Computed values

Mg5ZnO6 [P-6m2], at 2 GPa / DFT-LDA / volume 10.7 Å³ per atom
V5Al [Cmmm], on the lattice of Nb5Al / r2SCAN+D3(BJ)-ATM / average DOS within approximately ±0.2 eV of the Fermi level 1.334 states/eV per atom
La2Rh6BC [Fm-3m] / HSE06 hybrid DFT / calculated bandgap 0.00 eV
Zn2GeSiSbAs3 [P1] / DFT (PBEsol) / B0 66 GPa
Sr2BiSbO6 [R-3], at 2 GPa / vdW-DF-cx / calculated bandgap 2.29 eV
trigonal SnGe2STe2 [P3m1] / r2SCAN meta-GGA / ΔHf -0.15 eV atom⁻¹
cubic LiTaIrGa [F-43m] / HSE06 hybrid DFT / average electron effective mass 0.38 m₀
trigonal Co2Pt [P-3m1] / SOGGA11 / net magnetic moment μ 1.25 Bohr magnetons per atom
cubic Hf3TaO [Pm-3m] / r2SCAN meta-GGA / lowest Γ-point phonon frequency excluding acoustic modes (imaginary reported as negative) 118.5 cm⁻¹
tetragonal ordered W0.75Mo0.25 [P4/nmm] / r2SCAN meta-GGA / calculated bandgap 0.00 eV
rhombohedral ordered Mg0.5Cd0.25Zn0.25S [R3m] / DFT (PBEsol) / elastic stiffness constant C13 51.89 GPa / elastic stiffness constant C33 150.4 GPa / elastic stiffness constant C44 46.49 GPa / Voigt-Reuss-Hill Poisson ratio ν_VRH 0.275 / longitudinal sound velocity vl (polycrystalline) 5.850 km/s / S-wave velocity of the polycrystalline material 3.257 km/s
V3Cr5 [P4/mmm] / PET-OMat-S (machine-learned potential) / G_Hill 70.28 GPa / Young's modulus (Voigt–Reuss–Hill average) 190.1 GPa / elastic stiffness constant C11 383.3 GPa / elastic stiffness constant C12 131.1 GPa / elastic stiffness constant C13 131.9 GPa / elastic stiffness constant C33 374.4 GPa
tetragonal KLi2BiS4 [I-42m] / r2SCAN meta-GGA / volume 24.8 Å³ per atom
tetragonal ZnCu4S4Te [I-4] / r2SCAN meta-GGA / average DOS within approximately ±0.2 eV of the Fermi level 0.663 states/eV per atom
orthorhombic ordered YSc0.5Al0.5N2 [Pmmm] / HSE06 hybrid DFT (remark: without LO-TO splitting) / ω_max(Γ) 686 cm⁻¹
K2LiYI6 [Fm-3m] / N12 / volume 41.2 Å³ per atom
orthorhombic TaVPt6 [Cmmm], +1.6% equibiaxial strain in (001) / PET-OMat-S (machine-learned potential) / lowest Γ-point phonon frequency excluding acoustic modes (imaginary reported as negative) 46.87 cm⁻¹
tetragonal CaAl2Te4 [I422] / DFT (PBEsol) / B0 31 GPa
tetragonal ordered Cs0.5Rb0.5BrF [I4mm] / r2SCAN meta-GGA (remark: without LO-TO splitting) / ω_max(Γ) 282 cm⁻¹
SrPbCu2As2 [P-3m1] / DFT (PBEsol) / lowest Γ-point phonon frequency excluding acoustic modes (imaginary reported as negative) 53.66 cm⁻¹
rhombohedral MoS2 [R-3m] / vdW-DF / average DOS within approximately ±0.2 eV of the Fermi level 0.511 states/eV per atom / average electron speed at the Fermi level 3.298 10⁵ m/s
AlNbO4 [Pnc2] / DFT (PBEsol) (remark: doubtful) / hole effective mass mh* harmonically averaged over directions 1.959 m₀
tetragonal AgHg2BS4 [I-4], in the AgHg2BSe4 lattice / HSE06 hybrid DFT / calculated minimum direct band gap 0.898 eV
tetragonal Rb2BaMgSb2 [P-4m2] / PET-OMAD-S (machine-learned potential) / ΔHf -0.58 eV atom⁻¹
tetragonal KGaSiS4 [I-4] / vdW-DF2 / elastic stiffness constant C13 17.26 GPa / elastic stiffness constant C33 33.31 GPa / elastic stiffness constant C44 14.70 GPa / Voigt-Reuss-Hill Poisson ratio ν_VRH 0.259 / longitudinal sound velocity vl (polycrystalline) 4.382 km/s / S-wave velocity of the polycrystalline material 2.500 km/s
tetragonal Zn2GeO4 [I-42m] / HSE06 hybrid DFT / calculated bandgap 3.99 eV [experimental value: Zn2GeO4 (R-3): band gap = 4.4 eV (powder, diffuse reflectance)]
monoclinic IO2F [Cc], (010) plane strained biaxially by +3%, remaining dimensions unchanged / G0W0+BSE / EB of the lowest-lying direct exciton 0.902 eV / spectral position of the lowest-energy bright exciton 3.335 eV / 589 nm refractive index with excitonic contributions included 2.169
cubic KTaO3 [Pm-3m], uniaxial [001] strain of +2.4% / HSE06 hybrid DFT / calculated bandgap 3.48 eV [experimental value: unstrained KTaO3 (perovskite, Pm-3m): band gap = 3.5 eV (approximate)]
monoclinic Ta2VFeCo2 [C2/m] / DFT (PBEsol) / longitudinal sound velocity vl (polycrystalline) 5.802 km/s / S-wave velocity of the polycrystalline material 3.129 km/s / Debye characteristic temperature from elastic data 445.0 K
tetragonal ScCoAl2 [P4/mmm] / DFT (PBEsol) / volume 15.0 Å³ per atom
TaTi3C2N2 [P3m1], on the lattice of TaMo3C2N2 / DFT (PBEsol) / average nearest-neighbor distance 2.178 Å / average Ti-site bond length (6 nearest neighbors) 2.171 Å
tetragonal ordered GeS0.4Se0.6 [I4/mmm] / DFT (PBEsol) / volume 20.5 Å³ per atom